Simulation summary

Within HSE06@PBE, orthorhombic Al2YN3 (Cmc21, orthorhombic) is found to have a calculated smallest direct gap of 3.783 eV.
Within B3LYP, zinc-blende BP (F-43m, cubic) is found to have a calculated smallest direct gap of 4.956 eV. Experiment gives BP (F-43m) a smallest direct gap of 4.25 eV (film, photo- and electroreflectance).
rock-salt NaBr was studied in hybrid DFT (HSE06), where its calculated smallest direct gap equals 5.291 eV. Experimentally, it has a band gap of 7.1 eV.
rhombohedral Ga2CS (R3m, rhombohedral) (+2% uniaxial deformation along [0001]) was studied in HSE06@PBE, where its calculated smallest direct gap equals 2.014 eV.
orthorhombic Ti3HfO8 (Immm, orthorhombic) (under biaxial strain of +3.6% in the (001) plane, other dimensions fixed) was studied in DFT (PBE), where its calculated smallest direct gap equals 1.907 eV.
Within DFT (r2SCAN), rock-salt CsF (Fm-3m) (at 2 GPa) is found to have a calculated smallest direct gap of 6.107 eV.
Within GW (G₀W₀@PBE), tetragonal TiHfO4 (P4/nbm, tetragonal) is found to have a calculated smallest direct gap of 4.778 eV.
monoclinic TiSi3O8 (C2/m, monoclinic) (+2.25% biaxial strain parallel to (010)) was studied in hybrid DFT (HSE06), where its calculated smallest direct gap equals 3.657 eV.
Within HSE06@PBE, rhombohedral AlF3 (+2% biaxial strain parallel to (0001)) is found to have a calculated smallest direct gap of 9.992 eV. In experiments on unstrained AlF3 (R-3c), the band gap is 11.0 eV (approximate value).
Within PBE0@PBE, trigonal PtHfS2Se2 (P3m1, trigonal) is found to have a calculated smallest direct gap of 2.578 eV.
Within PBE0, orthorhombic SiZr3O8 (Pmmm, orthorhombic) is found to have a calculated smallest direct gap of 3.595 eV.
trigonal ZnMgO2 (P3m1, trigonal) (-2.4% [11-20] uniaxial strain, lateral dimensions fixed) was studied in HSE06@PBE, where its calculated smallest direct gap equals 3.494 eV. Experiment gives ZnMgO2 (alloy, P63mc) a band gap of 4.5 eV (film).